At the PET-OMat-S (machine-learned potential) level, AgPtMg4Ge2 (P-6m2) shows an enthalpy of formation of -0.27 eV/atom. At the HISS level, MgCu2GeS2Te2 (Fmm2) (at the lattice parameters of Cu2CdGeS2Te2) shows a calculated Eg of 1.47 eV. At the r²SCAN level, Pt5Hf (Cmmm) (remark: without LO-TO splitting) shows a highest-frequency Γ mode without LO–TO splitting of 172 1/cm. According to r²SCAN+D3(BJ), PtSnS2Te2 (P2/m) has a calculated smallest direct gap of 0.496 eV. According to BEEF-vdW, Nb2Ba2O7 (C2/m) (pressure: 8 GPa) has a volume per atom of 16.0 Å^3/atom. At the PET-OMat-S (machine-learned potential) level, In4CuPt (I422) shows a shear modulus (VRH average) of 14.49 GPa, an E_VRH of 41.14 GPa, an elastic stiffness coefficient c11 of 120.2 GPa, an elastic stiffness coefficient c12 of 74.04 GPa, an elastic stiffness coefficient c13 of 69.02 GPa and an elastic stiffness coefficient c33 of 108.3 GPa. According to r²SCAN, bismuth indate (Pnma) has a static dielectric constant κ of 61.2. Experimentally, BiInO3 (Pnma) has a static permittivity of 45 (film, impedance analyser). According to LDA, calcium gallate (Cmcm) has an enthalpy of formation of -2.47 eV/atom. At the r²SCAN+D3(BJ) level, beryllium telluride (P-3m1) shows a calculated Eg of 2.25 eV. In the lab, BeTe (F-43m) shows a band gap of 2.8 eV (indirect). At the HSE06 level, ordered Mg0.6Hg0.4Te (R3m) (pressure: 4 GPa) (remark: without LO-TO splitting) shows a highest-frequency Γ mode without LO–TO splitting of 300 1/cm. According to r²SCAN, orthorhombic tungsten phosphide has a volume per atom of 14.5 Å^3/atom. When it is measured, the volume is 14.39 Å³/atom (diffraction). At the PET-MAD-S 1.6 (machine-learned potential) level, AgLuFr2Br6 (Fm-3m) (ε_[110] = +0.75%, uniaxial) shows a volume per atom of 35.3 Å^3/atom.